Calculated properties

At the hybrid DFT (HSE06) level, AlVO4 (space group P-1) (remark: with a line 89% as strong at 700 cm⁻¹) shows a frequency of the strongest infrared line in HSE06 of 731 cm⁻¹.
According to hybrid DFT (HSE06), ZrSnO4 (space group P2/c, monoclinic) has a formation energy of -2.6 eV per atom.
At the DD-r2SCANH with spin-orbit coupling level, Li2Mg2Ge5O13 (space group P-1, triclinic) shows an excess of the least direct gap over the band gap by DD-r2SCANH of 0.08 eV.
At the r2SCAN+rVV10 level, Ba4Mg (space group C2/m, monoclinic) shows a volume of 58 Å³ per atom.
According to perturbation theory (r2SCAN), Nb2Ni3Se8 (space group Pbam, orthorhombic) (temperature: 300, bands: hse06, carriers: electrons, doping: 19) has an electronic permittivity, as AMSET was given it of 16.4.
At the DFT (r2SCAN) level, orthorhombic MoTe2 (spin-restricted) shows a formation energy of -0.3 eV per atom. In the lab, MoTe2 (P21/m) shows a formation enthalpy of -84 kJ/mol (powder, 298.15 K, quoted from O'Hare and Hope).
At the Meep, on r2SCAN level, Y3ZrO (space group P4/mmm, tetragonal) shows a wire grid's extinction ratio at 193 nm of 15.3 dB and a wire grid's transmittance at 193 nm of 25 %.
At the DFT (r2SCAN) level, CaYTl (space group P63/mmc) shows a formation energy of -0.5 eV per atom.
According to DFT (r2SCAN), Ba2Cu6P5 (space group I4/mmm, tetragonal) has a phonon-limited resistivity at 300 K along the best direction in r2SCAN, with any correction for spin-orbit coupling of 20.24 μΩ cm.
According to Boltzmann equation in r2SCAN, LaGaOSe2 (space group Pca2_1, orthorhombic) has a share of the lattice thermal conductivity that is tunnelling between modes at 300 K by the Boltzmann equation in r2SCAN of 4.23 %, a ratio of the best direction's lattice thermal conductivity to the worst's at 300 K by the Boltzmann equation in r2SCAN of 2.53, a lattice thermal conductivity in its worst direction at 300 K by the Boltzmann equation in r2SCAN of 2.07 W/(m K), a mean width of the phonons, as a share of their frequency, at 300 K by the Boltzmann equation in r2SCAN of 1.59 %, a mean lattice thermal conductivity at 300 K by the Boltzmann equation in r2SCAN of 3.93 W/(m K) and a mean lattice thermal conductivity in r2SCAN at 300 K in grains of 20 nm of 1.75 W/(m K).
According to ensemble Monte Carlo (on r2SCAN's valleys corrected by HSE06), SrIn2P2 (space group P63/mmc) has a fall of the electrons' velocity between the field of its maximum and twice that field of 40 %, a maximum drift velocity of electrons of 1.22 10⁷ cm/s, a field at which electrons reach 90% of their maximum velocity of 9.9 kV/cm, an electron mobility along the field by Monte Carlo of 1500 cm²/(V s), a field at the electrons' peak velocity of 13 kV/cm and a mean energy of electrons at 100 kV/cm of 0.398 eV.
According to PBEsol, on the structure from r2SCAN, GdCrO3 (space group Pnma, orthorhombic) has an electronic permittivity in PBEsol of 7.28.